Calculated properties

PBEsol predicts that Cu2KSe2 (I4/mmm) has a lowest zone-centre optic mode frequency (negative when imaginary) of 88.76 cm⁻¹.
LDA predicts that Ni2Cu3Al (Pm) has a theoretical bandgap energy of 0.00 eV.
PBEsol gives orthorhombic Ga₃P₂As (Imm2) (uniaxially strained by -2.4% along [001]) a theoretical bandgap energy of 0.92 eV.
PBE predicts that monoclinic Li₂TiO₃ (C2/c) has a ρ of 3.435 g/cm^3, an average nearest-neighbor distance ⟨d_NN⟩ of 1.999 Å, a lattice constant a of 5.224 Å, a lattice constant b of 8.634 Å, a c-axis length of 5.090 Å and a ∠(a, c) of the conventional cell of 112.4 °. Experiment gives Li2TiO3 (β, C2/c) a density of 3.413 g/cm³ (ceramic, biphasic sample, nominal 20 mol% Li2TiO3 in Li4SiO4, XRD Rietveld refinement).
PBE+D3(BJ) gives trigonal Al₄TeSe₂S (P3m1) an E_f of -0.59 eV per atom.
PBE+D3(BJ) gives triclinic Re₃S₄Cl (P1̄) ((001) biaxial strain, ε = +3%) (remark: doubtful) a m_e* of 1.23 mₑ.
SevenNet-l3i5 (machine-learned potential) predicts that tetragonal Na₄H₃F (P4/mmm) (+2.25% shear deformation between [110] and [001]) has an elastic strain energy of 0.412 meV/atom and a shear stress of 0.423 GPa.
PBEsol gives pyrite-type PtSb₂ (Pa3̄) an E_f of -0.49 eV per atom. Experiment gives it a formation enthalpy of -161 kJ/mol (at 298 K, by direct synthesis calorimetry).
MACE-MPA-0 (machine-learned potential) gives tetragonal KScNb₂O₆ (P4/mmm) (remark: without LO-TO splitting) an ω_max(Γ) of 707 cm⁻¹.
PBEsol predicts that trigonal AuCu₅Sn₆ (P3̄m1) ((101̄0) biaxial strain, ε = -1.5%) has a mean atomic volume of 18.7 Å^3/atom.
GLLB-SC gives orthorhombic MgSnO₃ (Pnma) a m_e* of 0.36 mₑ.
r2SCAN gives monoclinic CuF₂ (P2₁/c) (remark: not the ground state) a highest spin moment of any atom of 0.789 Bohr magnetons. In the lab, it shows an ordered moment of 0.75 μB (for Cu, at 1.9 K, by neutron diffraction, on a powder).
PW91 predicts that orthorhombic TiMoN₂F₄ (Amm2) (remark: doubtful) has an orientationally averaged effective hole mass (harmonic average) of 0.658 mₑ.
PBE gives tetragonal GaAlP₂ (P4̄m2) a mean atomic volume of 20.9 Å^3/atom.
MACE-MPA-0+D3(BJ) (machine-learned potential) predicts that orthorhombic WMoS₃Te (Imm2) ((010) biaxial strain, ε = -1.5%) has an elastic strain energy of 7.259 meV/atom and an average of the two in-plane principal stresses (tension taken as positive) of -4.074 GPa.
SevenNet-l3i5 (machine-learned potential) gives Ge2Bi2Te5 (Cm) (-2% uniaxial strain along [010]) an elastic strain energy of 4.269 meV/atom and a stress along the uniaxial loading direction (positive for tension) of -2.080 GPa.